Formula	Symmetry	Case	Functional	Calculated band gap [eV]	observed
cadmium antimonide (CdSb)	Pbca	+1% equibiaxial strain in (001)	vdW-DF-C09	0.00	unstrained CdSb (Pbca): band gap = 0.45 eV (300 K, quoted from Ermanis and Miller)
rubidium zinc scandium nitride RbZnScN2	P-4m2	-	GW (G₀W₀@PBE)	1.47	-
barium iron titanium oxide BaFe2TiO6	R3	under uniaxial strain of -1% in the [0001] direction	HSEsol	3.13	-
zinc blende gallium(III) nitride	-	-	DFT-HSE06	3.05	band gap = 3.3 eV (cubic)
Si8CGe7	C2	+1.5% biaxial strain in the (001) plane	HSE06@PBE	0.81	-
intermetallic Mo6PtAl	Pm-3	under uniaxial strain of +3% in the [110] direction	r2SCAN+rVV10	0.00	-
rock-salt BaO	Fm-3m	at 1 GPa	PBE0@PBE	4.26	BaO (rocksalt, Fm-3m) at ambient pressure: band gap = 4.0 eV
hafnium tantalum niobium nitride HfTaNb2N4	R-3m	-	DFT (LDA)	0.00	-
MoSTe	R3m	-1.2% equibiaxial strain in (0001)	HSEsol	0.79	-
tungsten osmium phosphide WOsP4	Cm	-	DFT-PBE	0.00	-
tetragonal PTO	-	-0.5% equibiaxial strain in (001)	DFT-PBEsol	1.91	-
beta-bismuth monoiodide	-	initial structure: C2/m, variant 1	vdW-DF-cx	0.58	band gap = 0.09 eV (ARPES)